DFT results

GaVO₄ (gallium vanadium oxide) (space group P3₁21) was studied in r2SCAN, where its shear modulus G equals 15 GPa and its Young's modulus equals 34 GPa.
Within r²SCAN+rVV10, ErBO₃ (space group P1̄) is found to have a shear modulus G of 91 GPa and a Young's modulus of 231 GPa.
YRhTe (yttrium rhodium telluride) (space group F4̄3m) was studied in r²SCAN+rVV10, where its shear modulus G equals 50 GPa and its Young's modulus equals 131 GPa.
In experiments on CaAl2Si2O8 (Ca-feldspar, P-1), the shear modulus is 38 GPa and the Young's modulus is 99 GPa. Within r2SCAN, CaAl2Si2O8 (space group P-3c1) is found to have a shear modulus G of 50 GPa and a Young's modulus of 129 GPa.
Within PBEsol, BaHgS2 (space group I4/mcm) is found to have a shear modulus G of 28 GPa and a Young's modulus of 72 GPa.
Sc2TiB4N (space group R-3m) was studied in PBEsol, where its shear modulus G equals 213 GPa and its Young's modulus equals 484 GPa.
Within r2SCAN, PdCl₂ (palladium chloride) (space group P2₁/c) is found to have a shear modulus G of 9 GPa and a Young's modulus of 24 GPa.
MoO₃ (molybdenum oxide) (space group I23) was studied in r²SCAN+U, where its shear modulus G equals 32 GPa and its Young's modulus equals 76 GPa.
Re₃CoO (rhenium cobalt oxide) (space group P3̄m1) was studied in r2SCAN, where its shear modulus G equals 50 GPa and its Young's modulus equals 131 GPa.
Within r2SCAN, K₇WMo₇O₂₄ (potassium tungsten molybdenum oxide) (space group R3m) is found to have a shear modulus G of 128 GPa and a Young's modulus of 320 GPa.
baddeleyite-type NbON was studied in r²SCAN+rVV10, where its shear modulus G equals 126 GPa and its Young's modulus equals 328 GPa.
Within r²SCAN+rVV10, HgAl₂Si₃As₄ (space group C2) is found to have a shear modulus G of 44 GPa and a Young's modulus of 110 GPa.
X2-Sc₂SiO₅ was studied in r2SCAN, where its shear modulus G equals 70 GPa and its Young's modulus equals 178 GPa.
BiCuS (space group P1) was studied in r2SCAN, where its shear modulus G equals 12 GPa and its Young's modulus equals 32 GPa.
Within r2SCAN, Sc₂Mg₃Ti₂B₁₂N (space group R3m) is found to have a shear modulus G of 161 GPa and a Young's modulus of 377 GPa.
Within r2SCAN, ScZr₂N₃ (scandium zirconium nitride) (space group I4/mmm) is found to have a shear modulus G of 176 GPa and a Young's modulus of 427 GPa.
Hf₂Ti₃NbN₆ (hafnium titanium niobium nitride) (space group C2/m) was studied in r2SCAN, where its shear modulus G equals 164 GPa and its Young's modulus equals 413 GPa.
Sr21Nd6O26 (space group I4/mmm) was studied in r2SCAN, where its shear modulus G equals 60 GPa and its Young's modulus equals 150 GPa.
Cs₂NaErF₆ (cesium sodium erbium fluoride) (space group Fm3̄m) was studied in r2SCAN, where its shear modulus G equals 21 GPa and its Young's modulus equals 54 GPa.
Hf3CuSi3As3 (space group P4/nmm) was studied in r2SCAN, where its shear modulus G equals 86 GPa and its Young's modulus equals 213 GPa.
As measured, CdSe (P63mc) has a shear modulus of 15.29 GPa (polycrystal, 295 K, from pulse-echo speeds of sound) and a Young's modulus of 50 GPa. cadmoselite (CdSe) was studied in r2SCAN, where its shear modulus G equals 15 GPa and its Young's modulus equals 41 GPa.
Within r2SCAN, KFeOS (space group Cmcm) is found to have a shear modulus G of 26 GPa and a Young's modulus of 63 GPa.
Within r2SCAN, ZnGa₂GeAs₄ (space group I4̄2m) is found to have a shear modulus G of 46 GPa and a Young's modulus of 113 GPa.
Within r²SCAN+rVV10, ScSiSe₃ (space group P3̄1m) is found to have a shear modulus G of 20 GPa and a Young's modulus of 49 GPa.
Within r²SCAN+rVV10, spinel ZnAl₂S₄ is found to have a shear modulus G of 51 GPa and a Young's modulus of 130 GPa.
Within r2SCAN, Ca₆Mg(CO₃)₇ (space group R3̄) is found to have a shear modulus G of 35 GPa and a Young's modulus of 91 GPa.
Nb2B2C (space group P-3m1) was studied in r2SCAN, where its shear modulus G equals 214 GPa and its Young's modulus equals 520 GPa.
Within r²SCAN+rVV10, W₂Ir₃B₅ (tungsten iridium boride) (space group Imm2) is found to have a shear modulus G of 201 GPa and a Young's modulus of 502 GPa.
SrZnAl₃ intermetallic (space group I4mm) was studied in r2SCAN, where its shear modulus G equals 50 GPa and its Young's modulus equals 118 GPa.
Nb3PoBr3Cl4 (space group P3m1) was studied in r²SCAN+rVV10, where its shear modulus G equals 14 GPa and its Young's modulus equals 36 GPa.
Within PBEsol, Ta₂WB₄ (tantalum tungsten boride) (space group Imm2) is found to have a shear modulus G of 217 GPa and a Young's modulus of 532 GPa.
Within r²SCAN+rVV10, Tl₃PbZrTe₄I (space group P4₁) is found to have a shear modulus G of 13 GPa and a Young's modulus of 33 GPa.